Computed values

| Crystal | Symmetry | System | Functional | Remark | Result | lab value |
|---|---|---|---|---|---|---|
| HfZrNbN3 | Imm2 | -1% uniaxial strain along [100] | GGA-PBEsol | - | density of states within about 0.2 eV of the Fermi level 0.321 states/eV per atom; energy relative to the unstrained cell 1.341 meV/atom; uniaxial stress, positive in tension -3.757 GPa | - |
| NbSi6Ta2 | C222, orthorhombic | (001) plane strained biaxially by +2% | r²SCAN | - | density of states within about 0.2 eV of the Fermi level 0.304 states/eV per atom; energy relative to the unstrained cell 14.24 meV/atom; mean in-plane stress, positive in tension 7.683 GPa | - |
| Hf3S2Se3Te | P3m1, trigonal | (0001) plane strained biaxially by +1.2% | rev-vdW-DF2 | doubtful | density of states within about 0.2 eV of the Fermi level 0.123 states/eV per atom | - |
| PtS4V | P2/m, monoclinic | - | RPBE | - | density of states within about 0.2 eV of the Fermi level 0.418 states/eV per atom; spin polarisation near the Fermi level 74.47 %; largest spin moment on one atom 1.135 μB | - |
| SiIn | I-4m2 | - | PBEsol+SOC | - | density of states within about 0.2 eV of the Fermi level 0.496 states/eV per atom; mean Fermi velocity 10.14 10⁵ m/s | - |
| GeSb2Se4 | R-3m, rhombohedral | - | r²SCAN | doubtful | density of states within about 0.2 eV of the Fermi level 0.280 states/eV per atom | - |
| rock-salt FeO | - | - | r²SCAN | - | density of states within about 0.2 eV of the Fermi level 0.595 states/eV per atom; mean Fermi velocity 3.412 10⁵ m/s; spin polarisation near the Fermi level -99.48 %; largest spin moment on one atom 3.611 μB | ordered moment = 4.03 μB (for Fe, for the composition Fe₀.₉₉O, at 8 K, by neutron diffraction, on a powder) |
| AlCNZr | P4/mmm, tetragonal | +1.5% (001) biaxial strain, out-of-plane dimension fixed | DFT-LDA | - | density of states within about 0.2 eV of the Fermi level 0.253 states/eV per atom | - |
| Si5Ta3 | Pmmm, orthorhombic | at the lattice parameters of Ta3As5 | LAK | - | density of states within about 0.2 eV of the Fermi level 0.666 states/eV per atom | - |
| Sr2Pd2In | C2/c | +1.6% uniaxial strain along [001] | GGA-PBEsol | - | density of states within about 0.2 eV of the Fermi level 0.435 states/eV per atom; energy relative to the unstrained cell 1.164 meV/atom; uniaxial stress, positive in tension 0.942 GPa | - |
| bcc W | - | - | rev-vdW-DF2 | - | density of states within about 0.2 eV of the Fermi level 0.452 states/eV per atom; mean Fermi velocity 8.247 10⁵ m/s; Drude plasma energy (mean over directions) 7.778 eV; resistivity times mean free path, ρλ (mean over directions) 7.954 10⁻¹⁶ Ω m² | plasma energy = 6.41 eV (Drude fit by eye to infrared optical constants); W (Im-3m): product of resistivity and mean free path = 10.1 10⁻¹⁶ Ω m² (film, by Fuchs' model, Fuchs-Sondheimer fit of resistivity against thickness) |
| Bi2I2NbSb | P-6m2, hexagonal | - | DFT-LDA | - | density of states within about 0.2 eV of the Fermi level 0.726 states/eV per atom | - |
| AlBrCuN | R3m, rhombohedral | at the lattice parameters of CuAlNCl | GGA-PBEsol | - | density of states within about 0.2 eV of the Fermi level 0.392 states/eV per atom; mean Fermi velocity 3.719 10⁵ m/s | - |
| CrFeHgZn | P4mm | - | GGA-PBEsol | not the ground state | density of states within about 0.2 eV of the Fermi level 0.816 states/eV per atom; mean Fermi velocity 2.027 10⁵ m/s; spin polarisation near the Fermi level -53.30 %; largest spin moment on one atom 2.856 μB | - |
| MoS4Ti | P-6m2, hexagonal | +1.5% [1-100] uniaxial strain | DFT-LDA | doubtful: the average over energy may be far from the value at the Fermi level itself, and can even change the other way | density of states within about 0.2 eV of the Fermi level 0.236 states/eV per atom | - |
| Co2NiPt | I4/mmm | - | GGA-PBE | - | density of states within about 0.2 eV of the Fermi level 1.122 states/eV per atom; mean Fermi velocity 3.057 10⁵ m/s; spin polarisation near the Fermi level -72.34 %; largest spin moment on one atom 1.896 μB | - |
| Au2HgInSn | P-6m2, hexagonal | - | GGA-PBE | - | density of states within about 0.2 eV of the Fermi level 0.429 states/eV per atom | - |
| beta-Sn | I41/amd | -2% biaxial strain in the (001) plane | GGA-PBEsol | - | density of states within about 0.2 eV of the Fermi level 0.446 states/eV per atom; mean Fermi velocity 12.98 10⁵ m/s; energy relative to the unstrained cell 9.167 meV/atom; mean in-plane stress, positive in tension -2.924 GPa | - |
| Pb4Pt | P4/nbm, tetragonal | - | SCAN | doubtful: the k-mesh, or the interpolation on it, may be too coarse | density of states within about 0.2 eV of the Fermi level 0.460 states/eV per atom | - |
| fcc Cu | - | +0.8% [110] uniaxial strain | GGA-PBEsol | - | density of states within about 0.2 eV of the Fermi level 0.299 states/eV per atom; mean Fermi velocity 10.86 10⁵ m/s; energy relative to the unstrained cell 0.364 meV/atom; uniaxial stress, positive in tension 1.231 GPa | - |
| L12 PdCu3 | Pm-3m | - | GGA-PBE | - | density of states within about 0.2 eV of the Fermi level 0.369 states/eV per atom; shear modulus (Hill average) 48.15 GPa; Young's modulus (Hill average) 130.2 GPa; elastic constant C11 184.9 GPa; elastic constant C12 128.3 GPa; elastic constant C44 68.74 GPa | - |
| Ni5Zr | F-43m, cubic | - | DFT-LDA | - | density of states within about 0.2 eV of the Fermi level 1.111 states/eV per atom | - |
| GeHfNiSi | Pm, monoclinic | - | GGA-PBE | - | density of states within about 0.2 eV of the Fermi level 0.541 states/eV per atom | - |
| HfNbCN | R3m | -1.5% uniaxial strain along [0001], other dimensions held | WC | - | density of states within about 0.2 eV of the Fermi level 0.333 states/eV per atom; mean Fermi velocity 6.691 10⁵ m/s | - |